yttrium nitride Y₅N₄ (space group P3̄m1, #164), gap: HSE06, wavelength: 275, period: 100, width: 30, height: 150; Meep, on r²SCAN; extinction ratio of the wire grid at 275 nm 19.6 dB; wire-grid polarizer transmittance at 275 nm 56 %
In3AlP4 (space group P-43m); DFT (r2SCAN); max. principal κL (300 K, BTE, r2SCAN) 37.94 W m-1 K-1
AgCNO (space group Cmcm, #63); hybrid DFT (HSE06); theoretical band-gap energy 3.51 eV; vs expt.: optical gap = 4.0 eV (optical)
intermetallic MoIr₂ (space group Immm, #71); DFT (r2SCAN); B0 348 GPa
yttrium vanadium oxide Y₃VO₆ (space group R3̄, #148); Boltzmann equation in r²SCAN+U (remark: without scattering by spins); κL,max/κL,min at 300 K from the r²SCAN+U phonon BTE 1.06; κ_lat along the lowest-conductivity axis (T = 300 K, BTE, r²SCAN+U) 4.34 W m-1 K-1; Tr(κph)/3 at 300 K from the phonon Boltzmann equation at the r2SCAN+U level 4.50 W m-1 K-1
Sr₄As₂O (space group I4/mmm, #139); G0W0@r²SCAN, before the exciton; theoretical G0W0 band gap without excitonic effects 2.42 eV
lanthanum aluminum germanide LaAlGe₂ (space group P3̄m1, #164); r²SCAN with the coupling to phonons; electronic heat capacity coefficient calculated with r2SCAN, after any correction for spin-orbit interaction 6.96 mJ/(mol K²)
ZrNF (zirconium nitride fluoride) (space group P2₁/c, #14); evGW0 from r²SCAN; minimum direct band gap (evGW0) 4.17 eV
Ga₂TeSe₂ (space group I4₁md, #109); r²SCANh; net magnetic moment μ 0.00 μ_B/atom
GdInO3 (space group P63cm); DFT (r2SCAN); min. optical phonon freq. (Γ point) 64 1/cm
intermetallic ZrPt₈(211) surface (space group I4/mmm, #139); DFT (r2SCAN); γ_surf 2.07 J/m²
bismuth tin telluride Bi₄SnTe₇ (space group P3̄m1, #164); r²SCAN+rVV10 with the gap of HSE06, with independent particles; largest principal static electronic refractive index n(0) 5.35; WDD single-effective-oscillator energy Eo 2.0 eV
niobium sulfide Nb₂S₉ (space group P1̄, #2); r²SCAN+rVV10; max. principal κL (300 K, BTE, r2SCAN) 5.81 W m-1 K-1
cubic BAs (space group F-43m); AMSET without the carriers' screening of phonons (r²SCAN's bands fitted to HSE06's, with spin-orbit coupling); AMSET-predicted Seebeck coefficient α at nh = 10¹⁹ cm⁻³ and T = 900 K 448 μV K⁻¹; hole POP scattering rate at 900 K (undoped crystal) 1.4 per ps; ratio of POP to total scattering rate for holes in the pristine crystal at T = 900 K 31 %
Sc₃As₂S (space group C2/m, #12); r²SCAN+rVV10, with independent particles; optical constant k of the film at 365 nm 1.76; thin-film refractive index (n) at λ = 365 nm 2.84
sodium silver iodide Na₅AgI₄ (space group I4/mmm, #139); phonons at Γ and the response to a field (r²SCAN+rVV10); static dielectric constant εs (AMSET input) 9.0; effective polar-mode energy Epo 14 meV
BaCuSe₂O₆ (space group C2/c, #15); r²SCAN+U; shear modulus μ 17 GPa; Young's modulus 46 GPa
intermetallic Ni₃PtAl₄ (space group P4/mmm, #123); DFT (r2SCAN); root-mean-square band velocity at EF 7.10 10⁵ m/s; plasma frequency for light polarized along a 6.55 eV; plasma frequency along the b axis 6.55 eV; plasma energy along the c direction 6.12 eV
indium vanadium oxide In₃VO₆ (space group R3̄, #148); r²SCAN+U; E_f -2.05 eV atom⁻¹
Pd3Te8 (space group R-3), (10-10) surface; DFT (r2SCAN); γ_surf 0.28 J/m²
ordered Ga₀.₅Al₀.₅Sb (space group P4̄m2, #115); r²SCAN with independent particles and HSE06's gap, where absorption reaches 1 per μm (remark: by direct transitions alone, 0.22 eV above the indirect gap); photon energy at which the absorption coefficient reaches 1 μm⁻¹ 1.28 eV
Ni3Te2 (space group P21/m); r²SCAN+rVV10; ρ_calc 8.44 g/cc; energy relative to competing phases 9 meV atom⁻¹; energy of cohesion 4.11 eV atom⁻¹; density of states at the Fermi level 0.77 per eV per atom
titanium tantalum carbide Ti₇TaC₈ (space group Fm3̄m, #225); r²SCAN, for the best-conducting or the mean polarisation (remark: above a zero of ε1 at 0.95 eV that is too damped to count); lowest plasmon energy (best-conducting or mean polarization) 11.81 eV
SiSe (silicon monoselenide) (space group Cmc2₁, #36), temperature: 600, bands: hse06, carriers: holes, doping: 19; AMSET (r²SCAN's bands fitted to HSE06's, with spin-orbit coupling); μh (AMSET, 600 K) 18 cm² V⁻¹ s⁻¹; hole drift mobility along the second-best axis at T = 600 K from AMSET 8 cm² V⁻¹ s⁻¹; ratio of POP to total scattering rate for holes in the pristine crystal at T = 600 K 94 %; hole POP scattering rate at 600 K (undoped crystal) 140.4 per ps; AMSET-calculated mobility at 600 K for a hole concentration of 10¹⁹ cm⁻³ 28 cm² V⁻¹ s⁻¹; p-type conductivity at p = 10¹⁹ cm⁻³ and 600 K (AMSET) 45 S/cm
lithium titanium oxide Li₄Ti₅O₁₂ (space group C2/c, #15); hybrid DFT (HSE06); net magnetic moment μ 0.00 μ_B/atom
niobium ruthenium boride Nb₂Ru₆B (space group Fm3̄m, #225); r²SCAN with the coupling to phonons; electronic heat capacity coefficient calculated with r2SCAN, after any correction for spin-orbit interaction 19.46 mJ/(mol K²)
barium vanadium oxide BaV₃O₈ (space group P2₁/m, #11); Boltzmann equation in r²SCAN+U (remark: without scattering by spins); κL,max/κL,min at 300 K from the r²SCAN+U phonon BTE 2.28; κ_lat along the lowest-conductivity axis (T = 300 K, BTE, r²SCAN+U) 0.88 W m-1 K-1; Tr(κph)/3 at 300 K from the phonon Boltzmann equation at the r2SCAN+U level 1.39 W m-1 K-1; mean phonon thermal conductivity κph at 300 K and 50 nm grain size calculated using r2SCAN with a Hubbard U correction 1.3 W m-1 K-1
ZnCu₂SiTe₃S (space group Cm, #8); hybrid DFT (HSE06); theoretical band-gap energy 1.20 eV
indium vanadium oxide In₂V₂O₇ (space group Pnma, #62); r²SCAN+U+rVV10; shear modulus μ 82 GPa; Young's modulus 220 GPa
TiAs2-type hafnium diantimonide, ISPIN = 1; r²SCAN+rVV10; V/N 24.0 Å^3/atom; vs expt.: HfSb2 (Pnnm): volume = 24.00 Å³/atom (diffraction)
rock-salt YN (space group Fm-3m); HSEsol; theoretical Eg (direct) 1.41 eV; ρ_calc 5.99 g/cc; energy relative to competing phases -321 meV atom⁻¹; vs expt.: smallest direct gap = 1.45 eV (powder, optical absorption edge), density = 5.887 g/cm³ (X-ray)
copper chromium telluride CuCrTe₂ (space group R3m, #160); DFT (r2SCAN); V/N 23.9 Å^3/atom